Simulation summary

At the HSE06 hybrid DFT level, C₂₀H₁₄MnS₁₀ in P1̄ shows a calculated band gap of 0.20 eV.
At the HSE12s level, Au₄Pd₄Ge in I4/mmm shows a calculated band gap of 0.00 eV.
According to HSE06 hybrid DFT, CePtSi in P63/mmc has a calculated band gap of 0.21 eV. In experiments on CePtSi (I41md), the band gap is 0 eV (a metal, no gap).
According to rVV10, HfZrVS6 in Cm (no spin) has a calculated band gap of 0.00 eV.
At the N12 level, Zr₂WAg in P4/mmm shows a calculated band gap of 0.00 eV.
At the PBEsol0 level, PbTe (lead(II) telluride) in P6₃/mmc shows a calculated band gap of 0.96 eV. When PbTe (phase not stated) is measured, the band gap is 0.31 eV (300 K, at L point).
According to r2SCAN meta-GGA, CHN₅O₃ in Cc has a calculated band gap of 3.56 eV.
According to HSE06 hybrid DFT, Fe₆GaTl in P4/mmm (biaxially strained by +1.5% in the (001) plane, cell otherwise fixed) has a calculated band gap of 0.00 eV.
At the HSE06+D3 level, C16H4F6P2O2 in P-1 shows a calculated band gap of 2.19 eV.
At the HSE06 hybrid DFT level, Nb5Ge3 in I4/mcm (+0.5% biaxial strain in the (100) plane) shows a calculated band gap of 0.00 eV. Measurements on unstrained Nb5Ge3 (I4/mcm) find a band gap of 0 eV (a metal, no gap).
At the r2SCAN+D4 level, S (sulphur) in P2₁/c (biaxial ε∥ = +1%, (010) plane) shows a calculated band gap of 2.53 eV. As measured, unstrained S (Fddd) has a band gap of 2.6 eV (300 K).
According to HSE06 hybrid DFT, Sr₃Cu₂Zn₂As₄ in P3̄m1 (biaxially strained by +2.4% in the (0001) plane, cell otherwise fixed) (remark: doubtful) has a calculated band gap of 0.37 eV.
According to DFT-LDA, ZrIrSi in Pnma has a calculated band gap of 0.00 eV. When it is measured, the band gap is 0 eV (a metal, no gap).
At the rVV10 level, NbMo₂S₃Se₃ in Cm shows a calculated band gap of 0.00 eV.
At the rMS-RPBEl level, GdScSn in I4/mmm shows a calculated band gap of 0.00 eV.
At the optB86b-vdW level, rock-salt YSb in Fm-3m (on the lattice of USb) shows a calculated band gap of 0.00 eV.